Q: What does PBE give for ZrMoN2 (P-3m1, no. 164)?
A: The volume is 11.2 Å³ per atom.

Q: What does CHGNet 0.3.0 (machine-learned potential) give for NiRu (R-3m, no. 166)?
A: The volume is 12.6 Å³ per atom.

Q: What does PBE give for LuY2O4Cl (P4/mmm, no. 123) (at 6 GPa)?
A: The volume is 15.3 Å³ per atom.

Q: What does PBE give for SiC4 (R3m, no. 160) (biaxially strained by -2% in the (0001) plane)?
A: The volume is 7.3 Å³ per atom.

Task: estimate the PBEsol result for rock-salt strontium sulfide.
Answer: volume 26.7 Å³ per atom
Experimentally, it has a volume of 27.26 Å³/atom (diffraction).

Task: estimate the LDA result for Sc2InN3 (C2/m, no. 12) (biaxially strained by -1.6% in the (001) plane).
Answer: volume 11.2 Å³ per atom

Q: What does SevenNet-l3i5 (machine-learned potential) give for Li3Al2Bi2 (C2/m, no. 12) (biaxially strained by +1% in the (010) plane) (remark: doubtful: it relaxed to a cell whose proportions differ from the given one's by over 8%)?
A: The volume is 25.3 Å³ per atom.

Q: What does PET-OMAD-S+D3(BJ) (machine-learned potential) give for LiAgGa2O4 (P3m1, no. 156) (-2.4% uniaxial strain parallel to [0001])?
A: The volume is 11.6 Å³ per atom.

Task: estimate the PBEsol result for Ga2NP (Pm, no. 6) (biaxially strained by -1% in the (100) plane).
Answer: volume 15.2 Å³ per atom

Task: estimate the rSCAN result for Pb2Sn4S3Se3 (Pm).
Answer: volume 27.3 Å³ per atom

Q: What does MACE-MPA-0 (machine-learned potential) give for BaAl2ZrO6 (P21/m, no. 11)?
A: The volume is 14.7 Å³ per atom.

Task: estimate the PBEsol result for K2PbO2 (Immm).
Answer: volume 22.4 Å³ per atom

Q: What does MACE-MPA-0 (machine-learned potential) give for La2CuTiSe6 (Fm-3m)?
A: The volume is 23.9 Å³ per atom.

Task: estimate the MACE-MPA-0 (machine-learned potential) result for NaTi2O3 (P-3m1, no. 164).
Answer: volume 10.5 Å³ per atom

Q: What does PBEsol give for AgCuPdSn (F-43m, no. 216)?
A: The volume is 15.9 Å³ per atom.

Task: estimate the SevenNet-l3i5 (machine-learned potential) result for ZrWAl6 (C2/m, no. 12) (biaxially strained by +1% in the (001) plane).
Answer: volume 16.3 Å³ per atom